With LDA, we obtain for the Ir-Pb compound IrPb [P6_3/mmc] a theoretical energy band gap of 0.0 eV. Calculations on C14H24Si2 [C2/m] (pressurized to 2 GPa) with HSE06+D3 yield a theoretical energy band gap of 5.5 eV. With PBEsol, we obtain for Bi3As5Te6 [Pm] (-1% biaxial strain in the (001) plane) an energy relative to the unstrained structure of 1.484 meV atom⁻¹ and a ⟨σ∥⟩ (tension positive) of -0.837 GPa. With HSE06, we obtain for the Ta-Ir compound Ta4Ir [I4/m] a lowest zone-centre optic mode frequency (negative when imaginary) of 99.78 1/cm. With r²SCAN+D3(BJ), we obtain for C6H6INO [P21] a hole effective mass (harmonic mean over directions) of 1.726 m_0. With rigid-ion Morse (force field), we obtain for the calcium zinc oxide Ca2ZnO3 [P-3m1] an atomic volume of 12 A^3/atom. Calculations on rhombohedral lanthanum aluminium oxide [R-3c] (sheared by +2.4% between the [1-100] and [11-20] axes) with r²SCAN yield a theoretical Eg (direct) of 4.205 eV. In the lab, unstrained LaAlO3 (R-3c) shows a band gap of 5.6 eV (single crystal, optical measurement). With HSE06, we obtain for the Sc-Os-Cu compound Sc2OsCu [P4/mmm] a theoretical energy band gap of 0.0 eV.